lautite (CuAsS), point defect Zn_Cu, Zn doping level: 12.5% by LAK -> electronic density of states near the Fermi level (within about 0.4 eV) 0.098 states/eV per atom
bcc Au, (110) face, 9.2 Å thin film by optB88-vdW -> work function φ 5.28 eV [observed: Au (fcc, Fm-3m): work function 5.37 eV ((110) face)]
tetragonal CsPbBr3 (I4/mcm, #140), neutral point defect V_Cs, 30-site supercell, all Δμ = 0 relative to the elemental phases by MACE-MPA-0 (machine-learned potential) -> defect formation energy 3.79 eV
monoclinic Ta2PdS6 (C2/m, #12), freestanding sheet, 1 ML by rev-vdW-DF2 -> electronic density of states near the Fermi level (within about 0.2 eV) 0.154 states/eV per atom
PtNiCuAl3 (P4mm), neutral Al-on-Ni antisite, 24-atom cell by GGA-PBEsol -> electronic density of states near the Fermi level (within about 0.4 eV) 0.268 states/eV per atom
monoclinic Si4N4SO (Cm, #8) by GGA-PBE -> lattice parameter along the a axis 5.507 angstrom, length of lattice vector b 9.525 angstrom, lattice constant c 4.872 angstrom
monoclinic SnGeSi4O12 (C2, #5) by GGA-PBE -> volume per atom 14.2 Å3/atom
HfMoCN (P3m1) by SevenNet-l3i5 (machine-learned potential) (remark: without LO-TO splitting) -> highest-frequency Γ mode without LO–TO splitting 684 1/cm